DFT results

[DFT (PBEsol)] YLaB6C6 (R3m, rhombohedral): volume per atom = 9.7 Å^3/atom
[GW (G0W0 from PBEsol)] wurtzite AlAs (P63mc): computed minimum direct band gap = 2.561 eV; vs lab value: AlAs (zincblende, F-43m): smallest direct gap = 2.95 eV (300 K)
[DFT (PBE)] NiPt2Fe (P4/mmm, tetragonal), ε_biax = +2% in the (110) plane: volume per atom = 14.1 Å^3/atom
[DFT (PBE)] delafossite NiAgO2 (R-3m, rhombohedral): density of electronic states g(E) within roughly 0.2 eV on either side of the Fermi level = 0.486 states/eV per atom, mean magnitude of the group velocity on the Fermi surface = 2.328 10⁵ m/s, spin polarization near the Fermi level = 86.05 %, largest on-site spin moment = 0.782 μ_B; vs lab value: NiAgO2 (2H delafossite, charge-ordered tripled cell, P6322): ordered moment = 1.552 μB (for Ni, 4 K, neutron powder diffraction)
[DFT (PBE)] MgO (R-3m, rhombohedral), +1.5% biaxial strain in (0001), no Poisson relaxation: CBM effective mass = 0.38 m_e
[r2SCAN meta-GGA] GeSi3 (P2/m, monoclinic): volume per atom = 20.7 Å^3/atom
[DFT-LDA] θ-Ga2Cu, ε_biax = +4.5% in the (001) plane (remark: doubtful): mean magnitude of the group velocity on the Fermi surface = 10.42 10⁵ m/s, energy difference ΔE with respect to the unstrained lattice = 24.42 meV/atom
[PET-OMat-S (machine-learned potential)] Be4MnZn (F-43m): lowest optical phonon frequency at Γ (imaginary shown as negative) = 200.1 cm-1